With DFT-PBEsol, we obtain for InAu2Sb (space group Pm) a density of states within about 0.4 eV of the Fermi level of 0.382 states/eV per atom.
Calculations on a Sn_Si center (5-fold site) in PdSrSi3 (space group I4mm, tetragonal) (1 out of 27) with DFT (r2SCAN) yield a density of states within about 0.4 eV of the Fermi level of 0.317 states/eV per atom.
Calculations on C49 TiSi2 with optB86b-vdW yield a density of states within about 0.4 eV of the Fermi level of 0.292 states/eV per atom.
Calculations on VCa6O8 (space group I4/mmm, tetragonal) with optB88-vdW+SOC (remark: doubtful: the average over energy may be far from the value at the Fermi level itself, and can even change the other way) yield a density of states within about 0.4 eV of the Fermi level of 0.271 states/eV per atom.
Calculations on a Vac_Ga^0 center in GaNi6W (space group P4/mmm, tetragonal) (cell size N_atoms = 32) with HSEsol yield a density of states within about 0.4 eV of the Fermi level of 0.400 states/eV per atom.
Calculations on a Ga_Pt^0 center in Ga4PtIr3 (space group P4/mmm, tetragonal) (cell size N_atoms = 32) with r²SCAN+D3(BJ)-ATM+SOC yield a density of states within about 0.4 eV of the Fermi level of 0.308 states/eV per atom.
With hybrid DFT (HSE06), we obtain for a neutral Ar interstitial in ScSb (space group P63/mmc) (32-atom cell) a density of states within about 0.4 eV of the Fermi level of 0.128 states/eV per atom.
Calculations on V12AuGa3 (space group Pmmm) with r²SCAN+SOC yield a density of states within about 0.4 eV of the Fermi level of 1.289 states/eV per atom.
Calculations on an Ag_Ni center in NiP2 (space group Pnnm, orthorhombic) (25% Ag-doped) with BEEF-vdW yield a density of states within about 0.4 eV of the Fermi level of 0.375 states/eV per atom.
With DFT (LDA), we obtain for a Vac_Ge^0 center (site 1 of 2) in Si4CGe3 (space group P-4m2, tetragonal) (cell size N_atoms = 64) a density of states within about 0.4 eV of the Fermi level of 0.097 states/eV per atom.
Calculations on a Ta_In center in damiaoite (In2Pt) (12.5% Ta-doped) with HSEsol (remark: doubtful: the k-mesh, or the interpolation on it, may be too coarse) yield a density of states within about 0.4 eV of the Fermi level of 0.313 states/eV per atom.
With hybrid DFT (HSE06), we obtain for Mo4Rh2AlNi (space group P4/mmm) a density of states within about 0.4 eV of the Fermi level of 0.510 states/eV per atom.
With DFT (LDA), we obtain for L12 Cu3Au a density of states within about 0.4 eV of the Fermi level of 0.254 states/eV per atom.
Calculations on a Mn_Si center in gamma-Nb5Si3 (1 out of 12) with r²SCAN+rVV10 yield a density of states within about 0.4 eV of the Fermi level of 0.663 states/eV per atom.
Calculations on a Ru_Rh center (site 1 of 2) in CoRh5La8 (space group I-4, tetragonal) (1 out of 10) with WC yield a density of states within about 0.4 eV of the Fermi level of 0.607 states/eV per atom.
Calculations on GaAl5Co5 (space group Imm2, orthorhombic) with OFR2 yield a density of states within about 0.4 eV of the Fermi level of 0.444 states/eV per atom.
Calculations on Heusler FeCo2Si with DFT (LDA) yield a density of states within about 0.4 eV of the Fermi level of 1.269 states/eV per atom, a spin polarisation near the Fermi level of -65.71 % and a largest spin moment on one atom of 2.574 μB. Experimentally, it has an ordered moment of 2.6 μB (L2_1 full Heusler, for Fe, 300 K, XMCD at L2).
Calculations on a Vac_Pt^0 center (4-fold site) in AlPt2LaSi (space group P4/nmm, tetragonal) (cell size N_atoms = 40) with hybrid DFT (HSE06) yield a density of states within about 0.4 eV of the Fermi level of 0.531 states/eV per atom.
Calculations on a Sc_Y center in SnPd5Y (space group P4/mmm, tetragonal) (12.5% Sc-doped) with WC yield a density of states within about 0.4 eV of the Fermi level of 0.218 states/eV per atom.
With DFT (r2SCAN), we obtain for O substituting for N in Co3GaN (space group R-3m) (1 in 7) a density of states within about 0.4 eV of the Fermi level of 0.483 states/eV per atom, a spin polarisation near the Fermi level of -51.38 %, a net spin moment of the cell of 22.35 μB and a largest spin moment on one atom of 1.091 μB.
Calculations on a P_S center (site 3 of 4) in WNb2TaS8 (space group P-6m2, hexagonal) (1 out of 32) with rVV10 yield a density of states within about 0.4 eV of the Fermi level of 0.543 states/eV per atom.
Calculations on PtTi2Ge2 (space group P4/mbm, tetragonal) with HSE12s yield a density of states within about 0.4 eV of the Fermi level of 0.449 states/eV per atom.
With PBEsol+D3, we obtain for Pb7SnCu4 (space group P-43m, cubic) (remark: doubtful) a density of states within about 0.4 eV of the Fermi level of 0.586 states/eV per atom.
With WC, we obtain for PdPt3CaB (space group P6/mmm, hexagonal) a density of states within about 0.4 eV of the Fermi level of 0.469 states/eV per atom.
Calculations on Ga2In4N3As3 (space group P3m1, trigonal) with vdW-DF3-opt2 yield a density of states within about 0.4 eV of the Fermi level of 0.151 states/eV per atom.
With r²SCAN+D3(BJ)+SOC, we obtain for Cu9Ag (space group P4/m, tetragonal) a density of states within about 0.4 eV of the Fermi level of 0.268 states/eV per atom.
Calculations on Co substituting for Ni in Fe3NiN (space group Pm-3m) (1 in 8) with optPBE-vdW yield a density of states within about 0.4 eV of the Fermi level of 1.148 states/eV per atom, a spin polarisation near the Fermi level of -39.30 %, a net spin moment of the cell of 56.87 μB and a largest spin moment on one atom of 2.073 μB.
Calculations on Cl substituting for Te (site 2 of 2) in Sn2AsTe (space group P-3m1) (1 in 9) with DFT-PBEsol yield a density of states within about 0.4 eV of the Fermi level of 0.428 states/eV per atom.
Calculations on a Cu_Rh center in AuRh3La2 (space group R-3m, rhombohedral) (1 out of 12) with r²SCAN+SOC yield a density of states within about 0.4 eV of the Fermi level of 0.614 states/eV per atom.
With DFT (LDA), we obtain for a H_i^0 center in IrTi3O (space group I4/mcm, tetragonal) (cell size N_atoms = 30) a density of states within about 0.4 eV of the Fermi level of 0.848 states/eV per atom.
With DFT (r2SCAN), we obtain for a Vac_Pd^0 center in Pd2IrTe6 (space group P-31m, trigonal) (cell size N_atoms = 27) a density of states within about 0.4 eV of the Fermi level of 0.372 states/eV per atom.
With hybrid DFT (HSE06), we obtain for a N_i^0 center in AlPd5Sc2 (space group Pbam, orthorhombic) (cell size N_atoms = 32) a density of states within about 0.4 eV of the Fermi level of 0.299 states/eV per atom.